PBEsol gives tetragonal TiZnMg₂ (P4/mmm) an incompressibility of 70 GPa.
r²SCAN predicts that Zr2BAs (Cmcm) has a density of 6.578 g/cm^3, an average distance from each atom to its closest neighbor of 2.505 Å, a lattice parameter along the a axis of 3.710 Å, a lattice parameter b of 20.79 Å, a c of 3.512 Å and an As-site bond length averaged over the 6 nearest neighbours of 2.739 Å.
HSE06 gives orthorhombic AuZnGa₂ (Cmcm) a volume of 17.7 Å3/atom.
LDA gives MoMnIrGe (F-43m) (remark: without LO-TO splitting) a highest optical phonon frequency at Γ of 242 cm⁻¹.
PBEsol gives tetragonal Y₂PdMn₃Ga₄ (P4̄m2) a magnetization M of 0.93 μB per atom.
PET-OMat-S (machine-learned potential) gives MoAs2 (Cmc21) (at 6 GPa) a volume of 16.6 Å3/atom. Experiment gives MoAs2 (C2) at ambient pressure a volume of 16.77 Å³/atom (diffraction).
vdW-DF-C09 gives tetragonal Mo₅Ge₃ (I4/mcm) (at p = 4 GPa) a density of states within about 0.4 eV of the Fermi energy of 0.670 states/eV per atom.
HSE06 predicts that monoclinic La₇YO₁₂ (Pm) has a lattice parameter along the a axis of 6.248 Å, a lattice parameter b of 3.555 Å, a c of 13.89 Å, a density of 6.744 g/cm^3, an average distance from each atom to its closest neighbor of 2.381 Å and a conventional unit-cell parameter β of 90.88 degrees.
PET-OMat-S (machine-learned potential) gives Ti3VCrN5 (R3m) a single-crystal elastic constant C44 of 167.5 GPa, a VRH Poisson's ratio of 0.264, a longitudinal sound velocity v_l (polycrystalline) of 8.827 km/s, a polycrystalline transverse sound velocity of 5.001 km/s and a Debye temperature from elastic constants of 788.6 K.
r²SCAN predicts that trigonal SrCaCu₂As₂ (P3̄m1) (-0.75% [0001] uniaxial strain) has a mean transverse strain ε_trans of 0.117 %.
r²SCAN predicts that cubic Y₂C₃ (yttrium sesquicarbide) (I4̄3d) has a lattice parameter along the a axis of 8.243 Å, a density of 5.072 g/cm^3, an average distance from each atom to its closest neighbor of 1.803 Å, a shortest Y–neighbor distance in the first coordination shell of 2.509 Å and a d_max from Y to its first coordination shell of 2.817 Å. Measurements on it find a = 8.198 Å (Pu2C3 type, polycrystal, 298 K, powder X-ray diffraction) and a density of 5.09 g/cm³ (Pu2C3 type, X-ray density; prepared at 70 kbar, 1300 C, X-ray diffraction).
PET-OMat-S (machine-learned potential) predicts that rhombohedral MgCd₂ZnTe₄ (R3m) (ordered, space group R3m, 30% unlike pairs) has a single-crystal elastic constant C44 of 11.95 GPa, a highest Gamma-point phonon wavenumber of the calculated cell of 261.0 cm⁻¹, a relative energy taking the R3m atomic ordering with 40% unlike-species pairs as zero of 0.973 meV per atom, a VRH Poisson's ratio of 0.329, a longitudinal sound velocity v_l (polycrystalline) of 3.289 km/s and a polycrystalline transverse sound velocity of 1.659 km/s.
PBEsol predicts that LaCoSiP (P4/nmm) has a magnetization M of 0.08 μB per atom.
PET-OMat-S (machine-learned potential) gives HfWO5 (Pm) (+1% biaxial strain in the (001) plane) an elastic strain energy of 3.391 meV per atom and an average in-plane stress (tensile positive) of 4.044 GPa.
r²SCAN gives tetragonal TaCo₄Al₅ (P4/mmm) a calculated E_g of 0.00 eV.
PBE0-1/3 gives Mg2AgBr5 (Cmcm) a volume of 27.9 Å3/atom.
HSE06 gives trigonal Cd₄Sn₂STe₅ (P3m1) (constrained to the Pb₄Sn₂STe₅ lattice) a calculated E_g of 0.00 eV.
PBEsol predicts that monoclinic Ga₃Al₅PAs₇ (Pm) (-0.8% [001] uniaxial strain) has a harmonic mean of the directional hole effective masses of 0.198 m_e, an elastic strain energy of 0.593 meV per atom and an applied uniaxial stress (σ > 0 for tension) of -1.005 GPa.
r²SCAN gives Cd5SSe4 (I4/m) a volume of 22.6 Å3/atom.
LDA predicts that tetragonal Ti₃Mo₄ (I4/mmm) (at p = 2.5 GPa) has a density of states within about 0.2 eV of the Fermi energy of 1.073 states/eV per atom.
rev-vdW-DF2 predicts that NbSn2SSe5 (P3m1) has a calculated E_g of 0.00 eV.
r²SCAN gives Hg7O3Cl2 (Pbcm) (+1% biaxial strain in the (001) plane) an elastic strain energy of 1.015 meV per atom and an average in-plane stress (tensile positive) of 0.713 GPa.
HISS predicts that orthorhombic ScGe₂ (scandium digermanide) (Cmcm) (ε_biax = -2.4% in the (001) plane) has a calculated E_g of 0.00 eV. In the lab, unstrained ScGe2 (Cmcm) shows a band gap of 0 eV (a metal, no gap).
r2SCAN+rVV10 predicts that trigonal InSnO₃ (P3̄1m) (ε_biax = -1.6% in the (0001) plane) has an elastic strain energy of 5.487 meV per atom and an average in-plane stress (tensile positive) of -3.047 GPa.
r²SCAN predicts that cubic Ta₆PdPt (Pm3̄) (+1.6% [111] uniaxial strain) has a lattice parameter along the a axis of 5.178 Å, a density of 16.59 g/cm^3, an average distance from each atom to its closest neighbor of 2.659 Å, a shortest Pt–neighbor distance in the first coordination shell of 2.881 Å, a d_max from Pt to its first coordination shell of 2.907 Å and a mean transverse strain ε_trans of -0.545 %.
MACE-MPA-0 (machine-learned potential) predicts that rhombohedral Hf₂AlN (R3̄m) has an incompressibility of 164 GPa.
HSE06 gives orthorhombic Au₉Zn₂Cu (Cmmm) a calculated E_g of 0.00 eV.
r2SCAN+rVV10 gives monoclinic Ti₅S₂Se₈ (C2/m) a density of states within about 0.4 eV of the Fermi energy of 0.265 states/eV per atom.
r²SCAN predicts that orthorhombic Rb₄O₈ICl₃ (Imm2) (-1% [010] uniaxial strain) has a d_max from O to its first coordination shell of 1.869 Å and a mean transverse strain ε_trans of 0.220 %.
r2SCAN+SOC predicts that trigonal W₄Nb₅ (P3̄m1) has a volume of 16.9 Å3/atom.
r2SCAN+rVV10+SOC gives C7H3F2N (P21/m) a volume of 11.1 Å3/atom. As measured, it has a volume of 11.80 Å³/atom (172 K, diffraction).
PBEsol predicts that orthorhombic Y₃Ir (Cmcm) has a density of states within about 0.2 eV of the Fermi energy of 1.184 states/eV per atom.